Computed values

Experiment gives unstrained MgGeO3 (ilmenite, R-3) a density of 4.97 g/cm³.
Task: estimate the PBEsol result for magnesium metagermanate (MgGeO3) [C2/m, no. 12] ((001) in-plane biaxial strain of -1%).
Answer: unit-cell parameter a 12.50 Å, cell parameter along the b axis 3.007 Å, cell parameter along the c axis 5.822 Å, crystallographic density Dx 4.495 g/cm3, mean nearest-neighbour (NN) spacing 1.802 Å and shortest Mg–neighbor distance in the first coordination shell 2.009 Å

Q: What does PBEsol give for ordered Mg0.5Zn0.5Se [Cm, no. 8] (uniaxially strained by -1.2% along [001])?
A: The unit-cell parameter a is 15.09 Å, the cell parameter along the b axis is 4.107 Å, the cell parameter along the c axis is 7.024 Å, the crystallographic density Dx is 4.256 g/cm3, the mean nearest-neighbour (NN) spacing is 2.472 Å and the shortest Mg–neighbor distance in the first coordination shell is 2.533 Å.

Task: estimate the PBE result for InGaAsSb [R3m] (-4.5% biaxial strain in the (0001) plane).
Answer: unit-cell parameter a 4.188 Å, cell parameter along the c axis 22.32 Å, crystallographic density Dx 5.602 g/cm3, mean nearest-neighbour (NN) spacing 2.607 Å, shortest As–neighbor distance in the first coordination shell 2.539 Å and maximum distance from As to its first-shell neighbors 2.662 Å

Q: What does r2SCAN give for ZrTi3NbN5 [I4mm, no. 107]?
A: The unit-cell parameter a is 3.086 Å, the cell parameter along the c axis is 21.81 Å, the crystallographic density Dx is 6.361 g/cm3, the mean nearest-neighbour (NN) spacing is 2.120 Å, the shortest Zr–neighbor distance in the first coordination shell is 2.182 Å and the maximum distance from Zr to its first-shell neighbors is 2.242 Å.

Task: estimate the PBE result for NbMoCN [P3m1, no. 156] ((0001) in-plane biaxial strain of -1.2%).
Answer: unit-cell parameter a 2.898 Å, cell parameter along the c axis 5.818 Å, crystallographic density Dx 8.430 g/cm3, mean nearest-neighbour (NN) spacing 2.197 Å, shortest Mo–neighbor distance in the first coordination shell 2.172 Å and maximum distance from Mo to its first-shell neighbors 2.220 Å

Task: estimate the PBEsol result for RuMo3Si8 [Cmmm, no. 65] (uniaxially strained by +1% along [010]).
Answer: unit-cell parameter a 6.822 Å, cell parameter along the b axis 14.96 Å, cell parameter along the c axis 3.526 Å, crystallographic density Dx 5.664 g/cm3, mean nearest-neighbour (NN) spacing 2.480 Å and shortest Si–neighbor distance in the first coordination shell 2.448 Å

Q: What does PBEsol give for ordered Ga0.5Al0.5N [Pmn2_1, no. 31]?
A: The unit-cell parameter a is 3.147 Å, the cell parameter along the b axis is 5.449 Å, the cell parameter along the c axis is 5.093 Å, the crystallographic density Dx is 4.743 g/cm3, the mean nearest-neighbour (NN) spacing is 1.902 Å and the shortest N–neighbor distance in the first coordination shell is 1.886 Å.

Q: What does PBEsol give for Re2MoO9 [Cmmm] (at 9 GPa)?
A: The unit-cell parameter a is 7.231 Å, the cell parameter along the b axis is 12.55 Å, the cell parameter along the c axis is 3.725 Å, the crystallographic density Dx is 6.015 g/cm3, the mean nearest-neighbour (NN) spacing is 1.862 Å and the average distance from the Re site to its 6 nearest neighbors is 1.864 Å.

Experiment gives unstrained CaAlSi (hexagonal 1H, flat AlSi planes, P-6m2) a = 4.196, c = 4.414 Å (single crystal, synchrotron x-ray and neutron diffraction).
Q: What does PBE give for 1H-CaAlSi ((0001) in-plane biaxial strain of +0.5%)?
A: The unit-cell parameter a is 4.226 Å, the cell parameter along the c axis is 4.361 Å, the crystallographic density Dx is 2.342 g/cm3, the mean nearest-neighbour (NN) spacing is 2.717 Å, the shortest Ca–neighbor distance in the first coordination shell is 3.272 Å and the maximum distance from Ca to its first-shell neighbors is 3.272 Å.

Q: What does PBEsol give for ordered Hf0.25Zr0.75O2 [Pm, no. 6] ((001) in-plane biaxial strain of +2.4%)?
A: The unit-cell parameter a is 5.507 Å, the cell parameter along the b axis is 3.493 Å, the cell parameter along the c axis is 7.464 Å, the crystallographic density Dx is 6.710 g/cm3, the mean nearest-neighbour (NN) spacing is 2.075 Å and the shortest Zr–neighbor distance in the first coordination shell is 2.047 Å.

Q: What does PBEsol give for AgAu4Pd [P-6m2, no. 187] (at 6 GPa)?
A: The unit-cell parameter a is 4.562 Å, the cell parameter along the c axis is 5.465 Å, the crystallographic density Dx is 16.89 g/cm3, the mean nearest-neighbour (NN) spacing is 2.662 Å, the shortest Pd–neighbor distance in the first coordination shell is 2.634 Å and the maximum distance from Pd to its first-shell neighbors is 2.964 Å.

Task: estimate the LDA result for ordered Ta1.5Nb0.5O5 [Pm, no. 6].
Answer: unit-cell parameter a 3.851 Å, cell parameter along the b axis 3.807 Å, cell parameter along the c axis 12.90 Å, crystallographic density Dx 6.989 g/cm3, mean nearest-neighbour (NN) spacing 1.895 Å and ∠(a, c) of the conventional cell 90.10 deg